Calculated properties

At the r2SCAN level, wurtzite InSb (P63mc) (+1.5% shear strain between [0001] and [11-20]) (remark: without LO-TO splitting) shows a top optical phonon of 176 cm⁻¹. As measured, unstrained InSb (zinc blende, F-43m) has a highest zone-centre phonon of 180 cm⁻¹ (Raman spectroscopy). At the HSE06@PBE level, BiSeBr (Pnma) shows a computed band gap of 2.15 eV. In experiments on it, the optical gap is 1.54 eV (light polarised E perpendicular to c).